DFT results

According to r2SCAN meta-GGA, Li3GdSb2 (space group P-3m1) (on the lattice of Li3AcSb2) has a largest atomic spin magnetic moment of 6.801 μ_B. According to DFT (PBEsol), SmTlTe₂ (space group No. 166) has a mean density of states in a window of roughly ±0.2 eV centred on EF of 2.614 states/eV per atom, an average Fermi velocity of 0.751 10⁵ m/s, a spin polarization near the Fermi level of 90.69 % and a largest atomic spin magnetic moment of 5.315 μ_B. At the TM level, cadmium hexafluorozirconate (CdZrF₆) (space group No. 163) (under biaxial strain of -1.5% in the (0001) plane, other dimensions fixed) shows a theoretical minimum vertical band gap of 5.987 eV. At the HSE06 hybrid DFT level, Sc₂STe₂ (space group No. 166) shows a theoretical minimum vertical band gap of 1.531 eV. According to HSE06 hybrid DFT, α-PbO2-type GeO2 (space group Pbcn) (-3% biaxial strain in the (010) plane) has a distance from Ge to its farthest first-shell neighbor of 1.943 angstrom and a lattice strain perpendicular to the (010) planes of 2.624 %. At the PET-OMat-S (machine-learned potential) level, indium monoantimonide (InSb) (space group No. 63) ((100) biaxial strain, ε = +1%) shows a volume per atom of 30 Å³/atom. When unstrained InSb (F-43m) is measured, the volume is 33.85 Å³/atom (diffraction). At the DFT-LDA level, BeCd₅S₂Te₄ (space group No. 156) shows an E_f of -0.4 eV atom⁻¹. At the BEEF-vdW level, RaNiCl6 (space group R-3m) shows a theoretical electronic band gap of 0.2 eV.